Simulation summary

- PbZrBr6 in P312, trigonal: rev-vdW-DF2 lowest zone-center optical phonon frequency (negative if imaginary) 10.95 cm⁻¹
- ordered W0.5Mo0.5SSe in P-6m2, hexagonal: GFN1-xTB (tight binding) lowest zone-center optical phonon frequency (negative if imaginary) 20.22 cm⁻¹
- BiSbSTe2, two-dimensional structure: PBE lowest zone-center optical phonon frequency (negative if imaginary) 40.50 cm⁻¹
- TaWCSi in R3m, rhombohedral: PET-OMat-S (machine-learned potential) lowest zone-center optical phonon frequency (negative if imaginary) 127.4 cm⁻¹
- Sr2AlNbO6 (strontium aluminum niobate) in P4/mmm, tetragonal: MACE-MPA-0 (machine-learned potential) lowest zone-center optical phonon frequency (negative if imaginary) 55.87 cm⁻¹
- RbN2 in I4/mmm, +1.5% biaxial strain in the (100) plane, other dimensions held: LDA lowest zone-center optical phonon frequency (negative if imaginary) 186.4 cm⁻¹
- Cd6S3Se2Te in Cm, monoclinic: Stillinger-Weber (force field) lowest zone-center optical phonon frequency (negative if imaginary) 64.41 cm⁻¹
- SiGe in P-6m2, -1.5% biaxial strain in the (10-10) plane, other dimensions held: GFN1-xTB (tight binding) lowest zone-center optical phonon frequency (negative if imaginary) 56.53 cm⁻¹
- PdIrSi2 in P2_1/m, monoclinic: MACE-MPA-0 (machine-learned potential) lowest zone-center optical phonon frequency (negative if imaginary) 78.54 cm⁻¹
- rock-salt LiBr in Fm-3m, +5.4% shear strain between [001] and [110]: r2SCAN lowest zone-center optical phonon frequency (negative if imaginary) 155.7 cm⁻¹, one-third of the trace of the high-frequency dielectric tensor 3.218, long-wavelength refractive index n_∞ averaged over polarisation directions 1.794 [experimental value: unstrained LiBr (Fm-3m): electronic permittivity = 3.16 (293 K); unstrained LiBr (cubic, Fm-3m): refractive index = 1.784 (at 589 nm)]
- BiCl3 (bismuth(III) chloride) in C2/m, monoclinic, on the lattice of BiBr3: PBE+D3(BJ) lowest zone-center optical phonon frequency (negative if imaginary) 36.49 cm⁻¹, one-third of the trace of the high-frequency dielectric tensor 3.502, long-wavelength refractive index n_∞ averaged over polarisation directions 1.871
- MoSTe in R3m, rhombohedral: r2SCAN+rVV10 lowest zone-center optical phonon frequency (negative if imaginary) 163.3 cm⁻¹
- ordered Ge0.25Si0.75O2 in Pmmm, orthorhombic, +2.25% shear strain between [001] and [100]: PBEsol lowest zone-center optical phonon frequency (negative if imaginary) 192.4 cm⁻¹
- half-Heusler TaFeSb in F-43m, -0.5% biaxial strain in the (001) plane: PBEsol lowest zone-center optical phonon frequency (negative if imaginary) 181.9 cm⁻¹, one-third of the trace of the high-frequency dielectric tensor 20.90, long-wavelength refractive index n_∞ averaged over polarisation directions 4.571
- Ba3Si in P6_3/mcm, hexagonal: PBE+D3(BJ) lowest zone-center optical phonon frequency (negative if imaginary) 25.71 cm⁻¹
- titanium(IV) oxide-II in Pbcn, orthorhombic: PBEsol lowest zone-center optical phonon frequency (negative if imaginary) 147.2 cm⁻¹, one-third of the trace of the high-frequency dielectric tensor 7.510, long-wavelength refractive index n_∞ averaged over polarisation directions 2.740 [experimental value: TiO2 (anatase, I41/amd): refractive index = 2.55 (powder); TiO2 (rutile, P42/mnm): electronic permittivity = 7.37 (weighted mean over directions)]
- Hf2Si3C5 in P3m1, +3% biaxial strain in the (11-20) plane: PBEsol lowest zone-center optical phonon frequency (negative if imaginary) 11.33 cm⁻¹
- MnFe2Co8Ni in Cmm2, orthorhombic: MEAM (force field) lowest zone-center optical phonon frequency (negative if imaginary) 137.2 cm⁻¹
- ordered MgCl1.5Br0.5 in P3m1, trigonal: PET-OMat-S+D3(BJ) (machine-learned potential) lowest zone-center optical phonon frequency (negative if imaginary) 31.79 cm⁻¹
- Fe7Co4Ni3 in P4mm, tetragonal: EAM (force field) lowest zone-center optical phonon frequency (negative if imaginary) 61.71 cm⁻¹
- Sn3S2Se4 in C2/m, monoclinic: PBE+D3(BJ) lowest zone-center optical phonon frequency (negative if imaginary) 54.99 cm⁻¹
- MnZnTe2 in R-3m: MACE-MPA-0 (machine-learned potential) lowest zone-center optical phonon frequency (negative if imaginary) 47.86 cm⁻¹
- WS2 (tungsten(IV) sulfide), two-dimensional structure: PBE lowest zone-center optical phonon frequency (negative if imaginary) 286.9 cm⁻¹
- KCNTe in Pbcm, orthorhombic: PBEsol lowest zone-center optical phonon frequency (negative if imaginary) 33.81 cm⁻¹, one-third of the trace of the high-frequency dielectric tensor 3.816, long-wavelength refractive index n_∞ averaged over polarisation directions 1.954
- CoNiAs2 in P-3m1, trigonal, -2.4% uniaxial strain along [11-20]: PET-MAD-S 1.6 (machine-learned potential) lowest zone-center optical phonon frequency (negative if imaginary) 119.6 cm⁻¹
- ordered HgS0.5Se0.5 in R3m, rhombohedral, on the lattice of Cd2SSe: PBE lowest zone-center optical phonon frequency (negative if imaginary) 19.48 cm⁻¹
- ZnGeN2 in R-3m: PET-OMat-S (machine-learned potential) lowest zone-center optical phonon frequency (negative if imaginary) 87.16 cm⁻¹
- AlNbO4 (aluminum orthoniobate) in P2_1, monoclinic: PBEsol lowest zone-center optical phonon frequency (negative if imaginary) 132.9 cm⁻¹
- ordered InGa0.5Al0.5Se3 in P-6m2, hexagonal: MACE-MPA-0 (machine-learned potential) lowest zone-center optical phonon frequency (negative if imaginary) -82.00 cm⁻¹
- Al4P3As in Amm2, -1.2% uniaxial strain along [010]: r2SCAN lowest zone-center optical phonon frequency (negative if imaginary) 90.99 cm⁻¹, one-third of the trace of the high-frequency dielectric tensor 7.529, long-wavelength refractive index n_∞ averaged over polarisation directions 2.744
- ordered CuIn0.5Al0.5O2 in C2/m, monoclinic, -0.5% biaxial strain in the (001) plane: SevenNet-0 (machine-learned potential) lowest zone-center optical phonon frequency (negative if imaginary) 98.86 cm⁻¹
- TiNiSi in F-43m: r2SCAN lowest zone-center optical phonon frequency (negative if imaginary) 302.1 cm⁻¹